Calculated properties

Task: estimate the r2SCAN+D3(BJ) result for a sheet of BiSbSeTe2 [R3m] (2 layers) (remark: doubtful).
Answer: electron affinity 4.38 eV

Task: estimate the MS2 result for a neutral vacancy on the F sublattice (site 4 of 4) in a sheet of BaF8PbSn2 (simulation box of 24 atoms) (remark: doubtful).
Answer: electron affinity 2.27 eV

In the lab, GeS (Pnma) shows an electron affinity of 4.11 eV (photoemission ionisation energy minus band gap).
Q: What does rVV10 give for a free-standing 2D crystal of orthorhombic GeS (thickness of 2 layers)?
A: The electron affinity is 3.54 eV.

Task: estimate the r2SCAN+rVV10 result for a sheet of WSeTe (under +1.2% of biaxial strain in its plane) (remark: doubtful).
Answer: electron affinity 4.10 eV

Q: What does GGA-PBE give for the (110) surface of GaLiS2 [#122] (10.0 Å slab)?
A: The electron affinity is 3.59 eV.

Q: What does GGA-PBE give for the (001) surface of NaSi2 [#213] (6.4 Å slab)?
A: The electron affinity is 3.91 eV.

Task: estimate the GGA-PBE result for the (010) surface of GeSi [#8] (hydrogen-terminated film, 6.0 Å thick).
Answer: electron affinity 3.33 eV

Q: What does PBE+D3(BJ) give for the (001) surface of GeO4Si [#14] (7.0 Å slab)?
A: The electron affinity is 4.32 eV.

Experiment gives AlAs (zincblende, F-43m) an electron affinity of 3.51 eV (298 K).
Q: What does HSE give for the (110) surface of AlAs (6.0 Å slab)?
A: The electron affinity is 4.95 eV.

Task: estimate the GGA-PBEsol result for the (11-20) surface of As5Ga2In3 [#8] (6.3 Å slab).
Answer: electron affinity 4.65 eV

Task: estimate the LDA result for a free-standing 2D crystal of In2SSe [#164] (thickness of 3 layers) (remark: doubtful).
Answer: electron affinity 4.86 eV

Q: What does LDA give for the (100) surface of lautite (AsCuS) (11.2 Å slab)?
A: The electron affinity is 4.44 eV.

Task: estimate the GGA-PBEsol result for the (100) surface of wurtzite-derived N2SiZn (5.2 Å slab).
Answer: electron affinity 3.32 eV

Task: estimate the PBE0@PBE result for the (11-20) surface of GaAl3O6 [R-3] (4.8 Å film).
Answer: electron affinity 3.20 eV

Q: What does GGA-PBEsol give for the (010) surface of As3Ga3InSb [#8] (6.3 Å slab)?
A: The electron affinity is 4.77 eV.

Q: What does HSE give for the (10-10) surface of wurtzite AlP (13.4 Å slab)?
A: The electron affinity is 3.67 eV.

Task: estimate the revPBE+D3 result for a sheet of CdZnCl4.
Answer: electron affinity 3.66 eV

Q: What does PBE0@PBE give for the (11-20) surface of AlAs2B [#160] (5.5 Å slab)?
A: The electron affinity is 3.41 eV.

Measurements on O2Si (phase not stated) find an electron affinity of 0.9 eV.
Task: estimate the HSE06@PBE result for the (100) surface of stishovite (O2Si) (14.8 Å slab).
Answer: electron affinity 3.41 eV

Q: What does GGA-PBEsol give for the (010) surface of Sb4Se3Te3 [#12] (8.3 Å slab)?
A: The electron affinity is 4.16 eV.

Q: What does HSE give for a neutral Se vacancy in a sheet of Hf3SnSe2S6 (36-atom cell)?
A: The electron affinity is 5.22 eV.

Q: What does WC give for the (010) surface of FeB-type LaSi [#62] (4.0 Å slab)?
A: The electron affinity is 1.95 eV.

Task: estimate the GGA-PBEsol result for the (100) surface of GaInN2 [#31] (8.4 Å slab).
Answer: electron affinity 4.70 eV

Task: estimate the r2SCAN+D3(BJ) result for a free-standing 2D crystal of S6Sn2Ti [#12] (thickness of 2 layers).
Answer: electron affinity 5.89 eV

Q: What does GGA-PBE give for a (110) surface slab of AsGa (thickness of about 8 Å, with substitution of the outermost As by P)?
A: The electron affinity is 4.06 eV.

Task: estimate the LAK result for the (11-20) surface of BiSb [#160] (8.9 Å slab).
Answer: electron affinity 4.13 eV

Task: estimate the GGA-PBEsol result for a (001) surface slab of GeO4Zr (thickness of about 10 Å, with substitution of the outermost O by S).
Answer: electron affinity 4.92 eV

Task: estimate the GGA-PBEsol result for the (11-20) surface of Gd2O2Se [#164] (7.7 Å slab).
Answer: electron affinity 2.71 eV

Q: What does HSE06+D3(BJ) give for a free-standing 2D crystal of InS [#187] (thickness of 4 layers)?
A: The electron affinity is 4.43 eV.

Q: What does r2SCAN+rVV10 give for a free-standing 2D crystal of Cl3Sc [#148] (thickness of 4 layers)?
A: The electron affinity is 4.25 eV.

Task: estimate the GGA-PBEsol result for the (010) surface of AlBN2 [#8] (8.2 Å slab).
Answer: electron affinity 2.76 eV

Task: estimate the SCAN result for a free-standing 2D crystal of Hf2S2SeTe.
Answer: electron affinity 5.17 eV